| crystal | space group | system | method | remark | result | expt. |
|---|---|---|---|---|---|---|
| IrWO5 | Amm2, #38 | (001) biaxial strain, ε = +1.6% | r2SCAN meta-GGA | - | longest O bond length in the first coordination shell 2.084 Å; ε_⊥ (normal to the (001) plane) -0.592 % | - |
| Hf5CN4 | R-3m | - | rSCAN | doubtful: it includes the strain energy of another functional's geometry | E_form -1.87 eV/atom | - |
| Be8Er3Mn2Rh | Immm, #71 | - | DFT (PBE) | - | E_form -0.09 eV/atom | - |
| PbSnO2Se | I4mm, #107 | - | SevenNet-l3i5 (machine-learned potential) | doubtful: it relaxed to a cell whose proportions differ from the given one's by over 8%; without LO-TO splitting | highest phonon wavenumber at q = 0 (without LO–TO splitting) 488 cm-1 | - |
| α-quartz SiO2 | P3221 | at 16 GPa | HSEsol | - | calculated energy band gap 8.50 eV | SiO2 (quartz, P3121) at ambient pressure: band gap = 9.0 eV (approximate) |
| Cu3In2AlO6 | C2/m, #12 | ε_[100] = +1%, uniaxial | DFT (PBEsol) | doubtful | direction-averaged hole mass m_h (harmonic mean) 3.579 m_0 | - |
| WSe2 | - | 2D sheet | PBE0@PBE | - | EA 3.03 eV | - |
| Mo4SSe7 | Cm, #8 | - | GFN1-xTB (tight binding) | doubtful: it relaxed to a cell whose proportions differ from the given one's by over 8% | average volume per atom 20.0 A^3/atom | - |
| Ba3HfF10 | Pmmm, #47 | lattice parameters set to Pb3HfF10 values | DFT (PBE) | doubtful | direction-averaged hole mass m_h (harmonic mean) 2.027 m_0 | - |
| In3GaSe2S2 | P3m1, #156 | (0001) biaxial strain, ε = -1.5% | PBE+D3(BJ) | - | average volume per atom 26.1 A^3/atom | - |
| TiMoAl4 | Amm2, #38 | - | DFT (PBEsol) | - | lattice constant a 3.953 Å; cell parameter along the b axis 3.847 Å; c 12.00 Å; D_calc 4.583 g/cm³; mean distance to the closest neighbouring atom 2.663 Å; smallest first-neighbour distance of aluminum 2.649 Å | - |
| LiCuO | I4/mmm, #139 | +1.12% [110]/[001] shear strain | DFT (PBE) | - | mean distance to the closest neighbouring atom 1.898 Å; smallest first-neighbour distance of copper 1.864 Å; longest Cu bond length in the first coordination shell 1.864 Å | - |
| Mn2BiI | P3m1, #156 | - | RPBE | - | net magnetization 0.00 Bohr magnetons per atom | - |
| WTaC2 | P4/mmm, #123 | - | DFT (PBE) | - | elastic stiffness constant C13 125.8 GPa; elastic stiffness constant C33 747.1 GPa; elastic stiffness constant C44 163.2 GPa; Voigt-Reuss-Hill Poisson ratio ν_VRH 0.253; polycrystalline longitudinal elastic wave velocity v_l 6.440 km/s; speed of sound (shear waves, polycrystal) 3.701 km/s | - |
| GeSb2Te4 | - | 2D sheet | DFT-LDA | - | calculated energy band gap 0.42 eV | - |
| B2 TiRu | - | ε_[110] = -1.2%, uniaxial | PW91 | - | softest optical mode frequency at q = 0 (negative if unstable) 215.1 cm-1 | - |
| WMoN2 | P-3m1, #164 | - | SevenNet-l3i5 (machine-learned potential) | - | bulk modulus B 321 GPa | - |
| MnFe2Co2Ni7 | Pmmm, #47 | (001) biaxial strain, ε = -2% | MEAM (force field) | - | average volume per atom 11.0 A^3/atom | - |
| ZnTe | - | - | WC | - | isotropic shear modulus μ (Hill approximation) 22.66 GPa; isotropic Young's modulus in the Voigt–Reuss–Hill (VRH) scheme 59.55 GPa; elastic stiffness constant C44 30.43 GPa; speed of sound (shear waves, polycrystal) 2.018 km/s; elastic Debye temperature θ_D 219.4 K | shear modulus = 23.4 GPa, Young's modulus = 64 GPa (zincblende, isotropic polycrystal average), C44 = 31.3 GPa (B3, single crystal, 295 K), Debye temperature = 225 K (from low-temperature elastic constants, on a single crystal) |
| LaOF | F-43m, #216 | - | PET-OMAD-S+D3(BJ) (machine-learned potential) | - | elastic Debye temperature θ_D 674.1 K | - |
| rock salt CdS | - | - | HSE06 hybrid DFT | - | calculated energy band gap 0.83 eV | CdS (greenockite, P63mc): band gap = 2.4 eV |
| Li4MnCo3O8 | R-3m | - | HSEsol | - | max. atomic spin moment m_s 1.987 μB | - |
| Al2PAs | R3m | +0.75% biaxial strain in the (11-20) plane | DFT (PBEsol) | - | ε_⊥ (normal to the (11-20) plane) -0.469 % | - |
| Sc2Ru3Co3C2 | P-4m2, #115 | - | PET-OMat-S (machine-learned potential) | - | elastic stiffness constant C44 92.75 GPa; Voigt-Reuss-Hill Poisson ratio ν_VRH 0.274; polycrystalline longitudinal elastic wave velocity v_l 6.715 km/s; speed of sound (shear waves, polycrystal) 3.745 km/s; elastic Debye temperature θ_D 536.3 K | - |
| Sr2ZrRuO6 | I4/m, #87 | 3 GPa | DFT (PBEsol) | - | relative volume change -1.662 % | - |
| YGaAl6N8 | C2/m, #12 | - | MACE-MPA-0 (machine-learned potential) | - | average volume per atom 9.6 A^3/atom | - |
| Mg2SSe | P-4m2, #115 | - | PET-OMat-S+D3(BJ) (machine-learned potential) | - | isotropic shear modulus μ (Hill approximation) 16.02 GPa; isotropic Young's modulus in the Voigt–Reuss–Hill (VRH) scheme 43.70 GPa; elastic stiffness constant C11 80.94 GPa; elastic stiffness constant C12 32.75 GPa; elastic stiffness constant C13 47.39 GPa; elastic stiffness constant C33 65.32 GPa | - |
| In2Ga2N3As | P3m1 | - | r2SCAN+D3(BJ) | - | average volume per atom 16.1 A^3/atom | - |
| SnMgS2 | P4mm, #99 | 1 GPa | rev-vdW-DF2 | - | relative volume change -4.337 % | - |
| Ga3AlP3As | Cm, #8 | (010) biaxial strain, ε = +1.5% | DFT (PBEsol) | - | longest Al bond length in the first coordination shell 2.474 Å; ε_⊥ (normal to the (010) plane) -0.793 % | - |
| HfNi3 | R-3m, #166 | - | PET-OMat-S (machine-learned potential) | - | average volume per atom 12.8 A^3/atom | - |
| Na2La2SbCl5 | I4/mmm, #139 | 2 GPa | PBE+D3(BJ) | - | lattice constant a 5.953 Å; c 17.20 Å; D_calc 3.394 g/cm³; mean distance to the closest neighbouring atom 2.832 Å; smallest first-neighbour distance of sodium 3.028 Å; longest Na bond length in the first coordination shell 3.273 Å | - |